Simulation summary

crystal	symmetry	experimental value	functional	result
tetragonal ErFe₂B₂	I4/mmm	volume 11.60 Å³/atom (diffraction)	r²SCAN	volume 11.3 Å³ per atom
cubic CmS	Fm3̄m	-	r²SCAN	maximum on-site magnetic moment 6.68 μB; μ0M 0.00 T; magnitude of the spin polarisation of the Fermi-level density of states 0.0 %; magnetic energy difference ΔE = E_other − EFM (lowest-energy other order) -91 meV per magnetic atom